DFT results

In the lab, V2MoO8 (Cmm2) shows a volume of 13.18 Å³/atom (diffraction). We ran DFT-PBEsol on V2MoO8 (space group Cmm2) and found that its average volume per atom is 12.8 Å3/atom.